First-principles data

1. N4 Ti6 Zn1 (space group P6_3/mmc): r2SCAN mean atomic volume 12 Å³ per atom
2. AgCrO4 (space group P-1): r2SCAN+U mean atomic volume 14 Å³ per atom
3. In2 O9 Sc4 (space group P-3c1): PBE0 mean atomic volume 12 Å³ per atom
4. Na4As3 (space group Cmcm): r2SCAN+rVV10 mean atomic volume 24 Å³ per atom
5. Ga2Si3O8 (space group P-1), no spin: r2SCAN mean atomic volume 14 Å³ per atom
6. Mg3ZnTe4 (space group I-42m): r2SCAN mean atomic volume 32 Å³ per atom
7. Al1 In3 P4 (space group P-43m): r2SCAN mean atomic volume 24 Å³ per atom
8. Al1 Sb1: r2SCAN+rVV10 mean atomic volume 29 Å³ per atom; vs experimental value: volume 28.86 Å³/atom (diffraction)
9. Ba1 Bi4 Mg5 (space group P-3m1): r2SCAN+rVV10 mean atomic volume 31 Å³ per atom
10. K4BeAs2 (space group R-3m): HSE06+D3 mean atomic volume 32 Å³ per atom; vs experimental value: volume 34.33 Å³/atom (diffraction)
11. Cu3 Ga1 Te4 (space group Pmn2_1): r2SCAN+rVV10 mean atomic volume 26 Å³ per atom
12. Co2 Ge2 Nd1 (space group I4/mmm): PBEsol mean atomic volume 16 Å³ per atom
13. Al4 B6 O15 (space group R3): HSE06 mean atomic volume 10 Å³ per atom
14. As1 Hg1 Sb1 (space group R3m): rev-vdW-DF2 mean atomic volume 30 Å³ per atom
15. Al2 B1 La1 Ru2 (space group P4/mmm): r2SCAN mean atomic volume 17 Å³ per atom; vs experimental value: volume 16.73 Å³/atom (295 K, diffraction)
16. CaCdSn2As4 (space group I-4): r2SCAN+rVV10 mean atomic volume 30 Å³ per atom
17. Y4Co3Cu (space group Pmm2): PBEsol mean atomic volume 20 Å³ per atom
18. Al1 Ho1 O3 (space group Pm-3m): r2SCAN mean atomic volume 10 Å³ per atom; vs experimental value: Al1 Ho1 O3 (Pnma): volume 10.16 Å³/atom (diffraction)
19. Nb2 O10 Ti1 U1 (space group Fddd): r2SCAN mean atomic volume 14 Å³ per atom; vs experimental value: volume 13.14 Å³/atom (diffraction)
20. Sc2WO6 (space group P42/mnm): HSE06 mean atomic volume 12 Å³ per atom
21. Ti3GeO8 (space group P2/m): PBE0 mean atomic volume 10 Å³ per atom
22. Dy1 Nb1 O4 (space group I4_1/a): r2SCAN mean atomic volume 12 Å³ per atom
23. Cu1 Li5 O8 P2 (space group Pm): HSE06 mean atomic volume 10 Å³ per atom
24. Ag2 Ge1 Hg1 S1 Te3 (space group P1): r2SCANh mean atomic volume 30 Å³ per atom